Computed values

crystal  symmetry  experiment  method  energy of formation [eV/atom]
GeTe  F-43m  GeTe (R3m): formation enthalpy = -49.5 kJ/mol (powder, 298 K)  DFT-PBE  0.14